With PET-OMat-S (machine-learned potential), we obtain for body-centered cubic Ni a V/N of 11 Å³/atom. Measurements on Ni (Fm-3m) find a volume of 10.94 Å³/atom (diffraction).
With PET-MAD-S 1.6+D3(BJ) (machine-learned potential), we obtain for Na2GeO3 [Cmc21] (at 20 GPa) a V/N of 10 Å³/atom. In the lab, Na2GeO3 (Cmc21) at ambient pressure shows a volume of 13.78 Å³/atom (diffraction).
Calculations on hexagonal Mg2Ni with DFT (PBEsol) yield a V/N of 17 Å³/atom. Measurements on it find a volume of 17.25 Å³/atom (diffraction).
Calculations on Nb1 O6 Pb2 Zr1 [P4/mmm, #123] (+2% biaxial strain parallel to (001)) with DFT (r2SCAN) yield a V/N of 14 Å³/atom.
With PET-MAD-S 1.6 (machine-learned potential), we obtain for C4 Ge2 Si3 Sn3 [P3m1, #156] (under an applied pressure of 10 GPa) a V/N of 15 Å³/atom.
Calculations on Bi2 Ge2 Te5 [R3m, #160] (+2.25% biaxial strain parallel to (0001)) with DFT (LDA) yield a V/N of 31 Å³/atom.
Calculations on Co1 Rh1 [R-3m, #166] (+2.4% biaxial strain parallel to (11-20)) with DFT (PBE) yield a V/N of 13 Å³/atom.
Calculations on Ruddlesden–Popper Sr3V2O7 [I4/mmm] (-2% uniaxial strain along [001]) with DFT (PBEsol) yield a V/N of 12 Å³/atom.
Calculations on InSbSe2Te [R3m] with DFT (LDA) yield a V/N of 27 Å³/atom.
With SevenNet-l3i5+D3(BJ) (machine-learned potential), we obtain for ordered Si2.5Ge0.5N4 [Pm, #6] (+1.5% biaxial strain parallel to (001)) a V/N of 11 Å³/atom.
Calculations on chalcopyrite CuGaSe2 [I-42d] (-1.5% biaxial strain in the (001) plane) with PET-OMat-S (machine-learned potential) yield a V/N of 22 Å³/atom. When unstrained CuGaSe2 (I-42d) is measured, the volume is 21.76 Å³/atom (293 K, diffraction).
With SevenNet-0 (machine-learned potential), we obtain for ordered Ta0.5Nb0.5Co3 [P4/mmm, #123] (under uniaxial strain of +3% in the [001] direction) a V/N of 12 Å³/atom.